Computed values

Within PW91, monoclinic ordered CdSe0.2Te0.8 [Cm, No. 8] is found to have a theoretical energy band gap of 0.5 eV. In experiments on CdSe0.2Te0.8 (alloy, F-43m), the band gap is 1.43 eV (photoluminescence).
Within DFT (PBE), the (110) surface of zinc-blende InAs [F-43m] (8.6 Å film) is found to have a theoretical energy band gap of 0.9 eV. Experimentally, bulk InAs (zincblende, F-43m) has a band gap of 0.35 eV (298 K, direct).